Calculated properties

According to r²SCAN, BFe in Pnma has an electronic DOS in a window of about ±0.2 eV centered on the Fermi energy of 0.532 states/eV per atom, an electron spin polarization in an energy window around E_F of -45.40 % and a largest on-site spin moment of 2.172 μ_B. In experiments on it, the ordered moment is 1.1 μB (for Fe, 4 K, magnetisation). According to HSE06+D3, ordered Zr0.5Ti0.5S2 in P2/m (ε_biax = +3% in the (100) plane) has a cell volume per atom of 22 Å3/atom. At the AM05 level, Ta2IrCo3Ni2 in Cmmm shows a calculated E_gap of 0.0 eV. At the TASK level, SrY2Te4 in P2/m shows a hole effective mass (harmonic mean over directions) of 0.428 m_e. According to BEEF-vdW, Cl6Mg2Pb in P-31m (strained +2.25% in shear between [1-100] and [11-20]) has a median of the optical transition energies of 9.007 eV, an energy difference ΔE with respect to the unstrained lattice of 0.675 meV/atom and a shear component of the stress tensor of 0.364 GPa. At the GGA-PBEsol level, a nanosheet of BiS3Sb shows a hole effective mass (harmonic mean over directions) of 0.710 m_e. At the GGA-PBEsol level, GaAlP2 in P3m1 (+2% biaxial strain in the (0001) plane) (remark: without LO-TO splitting) shows a highest Γ-point phonon frequency of 417 cm^-1. According to r²SCAN, CdSiO3 in P21/c (-2% uniaxial strain along [010]) has a calculated E_gap of 3.3 eV. As measured, unstrained CdSiO3 (P21/c) has a band gap of 5.1 eV (powder, 10 K, synchrotron UV-VUV luminescence excitation edge). According to MACE-MPA-0 (machine-learned potential), Ag2Ce2O2STe in Imma has an E_form of -1.9 eV/atom. At the mBEEF level, Fe10Si in C2/m (spins alternating (010) planes) (remark: doubtful: the cells may differ in a second way, such as a distortion that only some of them made, so their differences needn't come from the stated change) shows an electronic DOS in a window of about ±0.4 eV centered on the Fermi energy of 0.896 states/eV per atom and a largest on-site spin moment of 2.187 μ_B. At the MACE-MPA-0 (machine-learned potential) level, S3SrY2 in P-3m1 (P3m1 site ordering, fraction of unlike pairs = 17%) shows a cell volume per atom of 23 Å3/atom. At the r²SCAN level, Al3Cu3Ru4 in Cm (ε_biax = -0.8% in the (001) plane) shows a lattice constant a of 15.15 angstrom, a unit-cell parameter b of 2.867 angstrom, a unit-cell edge length c of 6.132 angstrom, a calculated density of 8.628 g/cm^3, a mean nearest-neighbour distance of 2.550 angstrom and a distance from ruthenium to the closest atom in its first coordination shell of 2.553 angstrom. According to HSE06+D3, Br4LiY in P2/m (+1% axial strain in the [010] direction) has a distance from Y to its farthest first-shell neighbor of 2.826 angstrom and an avg. transverse strain ε_T of -0.284 %. At the HSE level, ordered Ba0.5Sr0.5Nb2O6 in P2/m (ε_biax = -1.2% in the (100) plane) shows a calculated min. direct gap of 4.643 eV. When unstrained Ba0.5Sr0.5Nb2O6 (alloy, P4bm) is measured, the smallest direct gap is 4.4 eV (photoelectrolysis quantum efficiency). At the r²SCAN level, OTi6 in P-31c (+3.6% (10-10) biaxial strain, out-of-plane dimension fixed) shows a mean nearest-neighbour distance of 2.131 angstrom, a distance from titanium to the closest atom in its first coordination shell of 2.125 angstrom and a distance from Ti to its farthest first-shell neighbor of 2.141 angstrom. According to MS1, Ag12BiIn3 in Im-3m (uniaxially strained by -3.6% along [001], zero transverse strain) has a calculated E_gap of 0.0 eV. According to r²SCAN, Be2S5Zn3 in R3m (at p = 10 GPa) has a cell volume per atom of 16 Å3/atom. At the GGA-PBEsol level, AlGaSSeTe in P1 shows a hole effective mass (harmonic mean over directions) of 0.491 m_e and a median of the optical transition energies of 4.769 eV. According to HSE, As2O6PdSr in R3m has a calculated min. direct gap of 2.166 eV. At the revTPSS level, O7P2Si in P6_3/m shows a hole effective mass (harmonic mean over directions) of 1.859 m_e. According to r2SCAN+D3(BJ), ReS8TaW2 in Cm (-1% axial strain in the [001] direction) has an electronic DOS in a window of about ±0.4 eV centered on the Fermi energy of 0.324 states/eV per atom, an energy difference ΔE with respect to the unstrained lattice of 1.243 meV/atom and a stress along the uniaxial loading direction (positive for tension) of -2.133 GPa. At the HSE level, Ag3NO3Se in R3c shows a calculated min. direct gap of 1.990 eV. According to GGA-PBEsol, Pb3Nb2O8 in R-3m (on the lattice of Ba3Nb2O8) (remark: doubtful) has a hole effective mass (harmonic mean over directions) of 2.622 m_e. At the HLE17 level, ordered RbSbTe0.5Se1.5 in P1 (remark: doubtful) shows a hole effective mass (harmonic mean over directions) of 5.494 m_e.